DFT results

[r2SCAN+D3] tetragonal potassium hyperoxide: volume = 16.4 Å³ per atom [experimental value: volume 18.16 Å³/atom (diffraction)]
[r2SCAN+D3] Cs2Cd3Te4 in Ibam: volume = 38.2 Å³ per atom [experimental value: volume 37.08 Å³/atom (diffraction)]
[r2SCAN+D3] CTGS (calcium tantalum gallium silicate): volume = 12.2 Å³ per atom [experimental value: volume 12.34 Å³/atom (293 K, diffraction)]
[DFT-PBEsol] Zr2Co in I4/mcm: volume = 17.6 Å³ per atom [experimental value: volume 18.62 Å³/atom (diffraction)]